Simulation summary

Ga5CdIn2Se6S2 (Cm), two widely spaced dopants / SCAN+rVV10 / calculated largest spacing between adjacent energy levels near the Fermi level 0.584 eV / calculated energy separation between the highest filled and lowest empty states 0.000 eV
magnesium lead tin sulfide Mg2Pb2SnS5 (C2/m), Mg-site Ag, 1 of 6 replaced / HSE06 / calculated largest spacing between adjacent energy levels near the Fermi level 0.575 eV / calculated energy separation between the highest filled and lowest empty states 0.000 eV
silver gold aluminum oxide AgAuAl2O4 (P-6m2), neutral Ag-site vacancy, 32-site supercell / SCAN / calculated largest spacing between adjacent energy levels near the Fermi level 1.283 eV / calculated energy separation between the highest filled and lowest empty states 0.000 eV
spinel zinc cobaltite, neutral Zn-site vacancy, 28-site supercell / r2SCAN (remark: doubtful) / calculated largest spacing between adjacent energy levels near the Fermi level 1.089 eV; vs measured: ZnCo2O4 (Fd-3m): optical gap 2.26 eV (film, optical transmission)
SrSnF6 (P312), Pb substituting for Sn, 1 in 6 / r2SCANh / calculated largest spacing between adjacent energy levels near the Fermi level 6.240 eV / calculated energy separation between the highest filled and lowest empty states 6.240 eV
SrCuSF (P4/nmm), P substituting for S, 1 in 8 / HSE06 / calculated largest spacing between adjacent energy levels near the Fermi level 2.260 eV / calculated energy separation between the highest filled and lowest empty states 0.000 eV / maximum spin magnetic moment on a single atom 0.160 Bohr magnetons; vs measured: undoped SrCuSF (P4/nmm): band gap 3.1 eV
AgAlO2 (P63/mmc), S substituting for O, 1 in 16 / r2SCAN / calculated largest spacing between adjacent energy levels near the Fermi level 1.869 eV / calculated energy separation between the highest filled and lowest empty states 1.869 eV; vs measured: AgAlO2 (Pna21): optical gap 2.8 eV (give or take 0.1, at an unstated temperature, by diffuse reflectance, on a powder)
LuCa4B3O10 (Cm), B-site Si (site 2 of 2), 1 of 6 replaced / DSH / calculated largest spacing between adjacent energy levels near the Fermi level 4.434 eV / calculated energy separation between the highest filled and lowest empty states 3.242 eV / cell spin magnetic moment 1 Bohr magnetons / maximum spin magnetic moment on a single atom 0.108 Bohr magnetons
MgH4O2Br2 (C2/m), neutral O interstitial, 27-atom cell / AM05 / calculated largest spacing between adjacent energy levels near the Fermi level 2.982 eV / calculated energy separation between the highest filled and lowest empty states 2.982 eV
RbBeCl3 (C2/m), neutral Cl vacancy (4-fold site), 30-atom cell / HSE06 / calculated largest spacing between adjacent energy levels near the Fermi level 4.359 eV / calculated energy separation between the highest filled and lowest empty states 1.806 eV / cell spin magnetic moment 1 Bohr magnetons / maximum spin magnetic moment on a single atom 0.181 Bohr magnetons
Ga2AlNP2 (I-4m2), In substituting for Al, 1 in 5 / HISS / calculated largest spacing between adjacent energy levels near the Fermi level 1.821 eV / calculated energy separation between the highest filled and lowest empty states 1.821 eV
scandium bismuth indium oxide ScBi2InO6 (R3), Bi-site Pb (site 2 of 2), 1 of 8 replaced / PBEsol / calculated largest spacing between adjacent energy levels near the Fermi level 2.338 eV / calculated energy separation between the highest filled and lowest empty states 0.211 eV
GaAgSeTe (I212121) / HSE06 / calculated largest spacing between adjacent energy levels near the Fermi level 1.279 eV / calculated energy separation between the highest filled and lowest empty states 1.279 eV
zinc aluminate spinel (Fd-3m), Zn-site Sc, 1 of 8 replaced / AM05 / calculated largest spacing between adjacent energy levels near the Fermi level 4.117 eV / calculated energy separation between the highest filled and lowest empty states 0.000 eV
sodium gadolinium selenide NaGdSe2 (R-3m) / HSE06 / calculated largest spacing between adjacent energy levels near the Fermi level 2.323 eV / calculated energy separation between the highest filled and lowest empty states 2.323 eV / maximum spin magnetic moment on a single atom 7.032 Bohr magnetons
Pb2CdSe2Te (P-3m1) / HSE12 / calculated largest spacing between adjacent energy levels near the Fermi level 1.135 eV / calculated energy separation between the highest filled and lowest empty states 1.135 eV